We ran r2SCAN+D3(BJ) on a neutral Se interstitial in Pt5Se7Te3 in Cm (45-atom cell) and found that its electronic density of states near the Fermi level (within about 0.4 eV) is 0.286 states/eV per atom.

We ran HSE06 on a (100)-oriented surface of Rb2Se4Sn2Sr in C2/m (t_film = 7.9 Å) and found that its theoretical lowest direct bandgap is 2.115 eV.

When the (001) surface of scheelite-type ScVO4 in I41/a (5.3 Å film) is calculated with PBEsol, the theoretical band-gap energy is 3.0 eV. Measurements on bulk ScVO4 (I41/amd) find an optical gap of 3.49 eV (77 K, lowest band of the luminescence excitation spectrum).

When a sheet of PtSe6V2 in C2/m (number of layers: 1) is calculated with r²SCAN (remark: doubtful: it includes the strain energy of another functional's geometry), the E_f is -0.7 eV per atom.

We ran PBEsol+D3(BJ) on phosphonium bromide in P4/nmm and found that its theoretical lowest direct bandgap is 4.363 eV.

When A15 SnV3 in Pm-3n is calculated with HSE06, the electronic density of states near the Fermi level (within about 0.4 eV) is 0.871 states/eV per atom.

We ran LDA on Cu2NiV in I-4m2 and found that its electronic density of states near the Fermi level (within about 0.4 eV) is 1.089 states/eV per atom, its spin polarisation of the electronic states near the Fermi level is 12.64 % and its largest local magnetic moment (spin contribution) is 0.620 μB.

When the point defect Be_{Ni} in epsilon-FeSi-type nickel monosilicide (substituted fraction x = 1/16) is calculated with r2SCAN+rVV10, the ΔE_sub is 2.3 eV.

When a (110)-oriented surface of S3SeSnTi in Imm2 (t_film = 10.1 Å) is calculated with PBEsol, the E_vac − E_CBM is 5.4 eV.

We ran r²SCAN on NaLiO2 in P63/mmc and found that its harmonic mean of the directional hole effective masses is 1.591 m_0.

When a neutral B interstitial in Au3Bi5Sb in P31m (27-atom cell) is calculated with HSE06, the electronic density of states near the Fermi level (within about 0.4 eV) is 0.403 states/eV per atom.

We ran mBEEF on a neutral Na vacancy in CsNaMg2Sb2 in P4mm (24-atom cell, from the pure elements) (remark: doubtful: it includes the strain energy of another functional's geometry) and found that its E_form is 1.3 eV.

When the neutral point defect V_{Si} (4-fold site) in GePt2Si2 in P-1 (30-atom host supercell, chemical potentials taken from the elemental phases) is calculated with HSE06 (remark: doubtful: it includes the strain energy of another functional's geometry), the E_form is 2.0 eV.

We ran PET-OMAD-S (machine-learned potential) on Y6Rh5Cu in Cmmm and found that its bulk modulus K is 104 GPa.

We ran PBEsol+D3(BJ) on a (010)-oriented surface of BiInSn3 in P2_1/m (t_film = 8.0 Å) (remark: doubtful: it includes the strain energy of another functional's geometry) and found that its surface formation energy is 0.8 J m⁻².

When the neutral point defect Si_{Cr} in chromium disilicide in Fddd (36-atom supercell, Si-rich conditions) is calculated with LDA (remark: doubtful: it includes the strain energy of another functional's geometry), the E_form is 3.3 eV.

When Au4CoFe in Pm is calculated with HSE06, the magnetization M is 0.9 μB/atom.

We ran PBEsol on Ru4V5W in P4/mmm and found that its mean atomic volume is 13 Å³/atom.

When a (11-20)-oriented surface of NiAs-type magnesium selenide (t_film = 11.5 Å) is calculated with r²SCAN, the ionization potential is 6.1 eV.

We ran r2SCAN+SOC on the neutral point defect V_{Cu} (site 1 of 4) in Au2Bi3Cu4Sn3 in P3m1 (supercell of 36 atoms) and found that its electronic density of states near the Fermi level (within about 0.4 eV) is 0.402 states/eV per atom.

When the (010) surface of In4AlAs3Sb2 in Cm (6.5 Å film) is calculated with HSE06, the theoretical band-gap energy is 0.9 eV.

We ran HSE06 on the (100) surface of CaBe2N2 in I4/mcm (5.5 Å film) and found that its theoretical band-gap energy is 2.8 eV.

When AsCZr3 in Cmcm is calculated with PBEsol, the Debye temperature derived from elastic moduli is 480.0 K.

When Co3SnTa2 in P6_3/mmc is calculated with PET-OMat-S (machine-learned potential) (remark: without LO-TO splitting), the highest optical phonon frequency at Γ is 354 cm-1.